First-principles data

When a (110) slab of Ba$_{4}$CaAg (P4/mmm) (8.7 Å thick) is calculated with HISS, the calculated bandgap energy is 0.0 eV.

Experiment gives Ta2Co (I4/mcm) a volume of 15.49 Å³/atom (diffraction). We ran DFT (PBEsol) on Ta$_{2}$Co (I4/mcm) and found that its V/N is 15 Å^3/atom.

When ScMn$_{3}$Ni$_{6}$Cu$_{6}$ (R3) is calculated with DFT (PBEsol), the density of states N(E) averaged over approximately E$_{F}$ ± 0.4 eV is 0.648 states/eV per atom, the spin polarization near the Fermi level is 2.32 %, the maximum atom-resolved spin moment is 3.350 Bohr magnetons and the mixing energy relative to Sc$_{2}$Ni$_{3}$Cu$_{3}$ and Mn$_{2}$Ni$_{3}$Cu$_{3}$ in the R32 structure is -5.063 meV atom⁻¹.

When the neutral Xe interstitial (Xe$_\text{i}$) in Ca$_{2}$TiO$_{4}$ (Fddd) (28 atoms/cell) is calculated with DD-PBE0, the calculated largest E$_{g}$ near the Fermi energy is 6.347 eV and the calculated energy gap between occupied and unoccupied states is 6.347 eV.